DFT results

AuSeO3 (P-1) by G0W0 with spin-orbit coupling -> theoretical VBM–CBM gap 2.66 eV
CsYTe3O8 (R-3) by HSE06 -> theoretical VBM–CBM gap 4.64 eV
YMoN3 (C2/c) by HSE06 -> theoretical VBM–CBM gap 2.98 eV
tetragonal ordered Hg<sub>0.25</sub>Zn<sub>0.75</sub>Te (I-42m) by GW (G0W0@HSE06) -> theoretical VBM–CBM gap 1.89 eV
orthorhombic ordered Mg<sub>0.75</sub>Zn<sub>0.25</sub>S (Pmn2<sub>1</sub>) by HSE06 -> theoretical VBM–CBM gap 4.25 eV
Sc4Ga2O9 (P21/c) by G0W0 with spin-orbit coupling -> theoretical VBM–CBM gap 6.06 eV
orthorhombic Si<sub>2</sub>Se (Cmcm) by HSE06 -> theoretical VBM–CBM gap 0.50 eV
serrabrancaite (MnPO<sub>4</sub>·H<sub>2</sub>O) by r2SCAN+U -> theoretical VBM–CBM gap 2.18 eV
NiSnF6 (R-3) by r2SCAN+U -> theoretical VBM–CBM gap 4.48 eV
triclinic Cu<sub>3</sub>Nb<sub>2</sub>O<sub>8</sub> (P-1) by r2SCAN -> theoretical VBM–CBM gap 1.08 eV [experiment: Cu3Nb2O8 (P-1): band gap 2.5 eV (film, 145 nm, 295 K, UV-vis absorption edge)]
Sb4Te3Se3 (Cm) by HSE06 (remark: without spin-orbit coupling) -> theoretical VBM–CBM gap 0.31 eV [experiment: Sb2Se1.5Te1.5 (alloy): optical gap 0.09 eV (optical properties)]
Y4MgS7 (Cm) by HSE06 -> theoretical VBM–CBM gap 1.80 eV
tetragonal Ca<sub>3</sub>BN<sub>3</sub> (P4/mmm) by HSE06 -> theoretical VBM–CBM gap 1.31 eV
monoclinic Ba<sub>2</sub>ZnSi<sub>2</sub>O<sub>7</sub> (C2/c) by HSE06 -> theoretical VBM–CBM gap 5.92 eV
MnTi2S6 (P-3m1) by HSE06 -> theoretical VBM–CBM gap 0.64 eV
orthorhombic Ba<sub>2</sub>ZnAs<sub>2</sub> (Ibam) by HSE06 -> theoretical VBM–CBM gap 1.17 eV
rhombohedral Sb<sub>2</sub>TeSe<sub>2</sub> (R3m) by HSE06 -> theoretical VBM–CBM gap 0.64 eV
orthorhombic Lu<sub>3</sub>Mn<sub>4</sub>Ge<sub>4</sub> (Immm) by r2SCAN -> theoretical VBM–CBM gap 0.00 eV
ZrIrSi (Pnma) by r2SCAN -> theoretical VBM–CBM gap 0.00 eV [experiment: band gap 0 eV (a metal, no gap)]
Pb2HfZrO6 (Cm) by HSE06 -> theoretical VBM–CBM gap 3.69 eV
TmGaS3 (Ama2) by TASK (remark: 4f levels left out) -> theoretical VBM–CBM gap 3.03 eV
rhombohedral TlDyS<sub>2</sub> (R-3m) by r2SCAN+rVV10 (remark: 4f levels left out) -> theoretical VBM–CBM gap 1.73 eV
CuFe2GaTe4 (I-42m) by HSE06 -> theoretical VBM–CBM gap 1.83 eV
trigonal PbMn<sub>2</sub>F<sub>6</sub> (P-31m) by r2SCAN -> theoretical VBM–CBM gap 2.87 eV